Computed values

Crystal & Space group & System & lab value & Theory & Average volume per atom [Å^3/atom] \\
\hline
palladium diselenide & P2_1/c & under an applied pressure of 2 GPa & PdSe2 (Pbca) at ambient pressure: volume 21.20 Å³/atom (diffraction) & vdW-DF3-opt2 & 20.3 \\
Be5STe4 & R3m & (10-10) in-plane biaxial strain of +2% & - & SevenNet-l3i5 (machine-learned potential) & 21.6 \\